* tetragonal W2Ca3N6 in I4/mmm, (001)-plane biaxial strain: +1%: HSE06 computed band gap 0.00 eV
* rhombohedral Te3As4 in R-3m, under biaxial strain of +2.4% in the (0001) plane, other dimensions fixed: LDA computed band gap 0.00 eV
* BaHgAsF in P4/nmm: HSE06 computed band gap 0.27 eV
* NbRu5RhAl5 in I-4m2: PBEsol computed band gap 0.00 eV
* tetragonal WMgBa2O6 in I4/mmm: PBEsol0 computed band gap 4.94 eV
* tetragonal AgRb5O2S in P4/mmm: r²SCAN computed band gap 1.67 eV
* Ti2RuNiBi2 in I-42d: HSE06 computed band gap 0.66 eV
* hexagonal Sn3Rh6SrAs in P-6m2, [11-20]–[1-100] shear strain: +4.5%: PBEsol computed band gap 0.00 eV
* trigonal TaNiCo8Nb2 in P3m1: PBEsol+DMFT computed band gap 0.00 eV
* B-Ta2O5 in C2/c, +1% biaxial strain in the (001) plane: evGW0@r2SCAN computed band gap 4.84 eV; vs experiment: unstrained Ta2O5 (phase not stated): band gap 4.2 eV (300 K)
* hexagonal Co3Ta4 in P6/mmm: PBEsol+DMFT computed band gap 0.00 eV
* orthorhombic Ga2BN3 in Imm2, 2.5 GPa: GW (G₀W₀@HSE06) computed band gap 4.53 eV
* trigonal ZrTi2Se2Te4 in P3m1, (0001)-plane biaxial strain: +1.6%: MS-B86bl computed band gap 0.00 eV
* V4Pd5Pt3 in C2, +1.5% biaxial strain in the (001) plane: PBEsol computed band gap 0.00 eV
* monoclinic Mo2TiHfN2 in Pm: HSE06 computed band gap 0.00 eV
* rhombohedral InBiSe3 in R3m: SCAN+rVV10 computed band gap 0.90 eV; vs experiment: InBiSe3 (alloy, R-3m): band gap 0.85 eV (film, optical)